{"compound": "tetragonal ordered Sn₀.₅Ge₀.₅Te", "space_group": "P4/mmm", "method": "PBEsol", "remark": "doubtful", "elastic constant C44 [GPa]": 21.74, "Poisson's ratio (Hill average)": 0.218, "longitudinal speed of sound in a polycrystal [km/s]": 3.892, "transverse speed of sound in a polycrystal [km/s]": 2.336, "elastic Debye temperature [K]": 252.2}
{"compound": "chalcopyrite MgSiAs₂", "space_group": "I4̄2d", "method": "PBEsol", "density [g/cm³]": 3.591, "mean distance to the nearest neighbour [Å]": 2.425, "lattice constant a [Å]": 5.936, "lattice constant c [Å]": 10.62, "mean distance from the Mg site to its 4 nearest neighbours [Å]": 2.618, "experiment": "a = 5.908, c = 10.6 Å"}
{"compound": "orthorhombic cesium nickel indium fluoride (CsNiInF₆)", "space_group": "Imma", "method": "PBE+U", "net moment [μB per atom]": 0.0}
{"compound": "trigonal lithium aluminum sulfide (LiAlS₂)", "space_group": "P3m1", "method": "PBEsol", "lowest optical phonon at the zone centre (negative if imaginary) [cm⁻¹]": 79.44, "mean electronic relative permittivity": 4.550}
{"compound": "Hf2TiMoSi4", "space_group": "Pmmm", "system": "at 12 GPa", "method": "LDA", "density of states within about 0.2 eV of the Fermi level [states/eV per atom]": 0.606}
{"compound": "indium gallium sulfide (In₅GaS₆)", "system": "two-dimensional structure, fixed In₅GaSe₆ cell", "method": "r2SCAN", "remark": "doubtful", "ionization potential [eV]": 6.3}
{"compound": "cubic nickel nitride (Ni₄N)", "space_group": "P4̄3m", "method": "r2SCAN", "remark": "doubtful: it includes the strain energy of another functional's geometry", "energy of formation [eV per atom]": 0.2}
{"compound": "orthorhombic ZnPb₅S₄Se₂", "space_group": "Amm2", "method": "rev-vdW-DF2", "volume [Å³ per atom]": 26}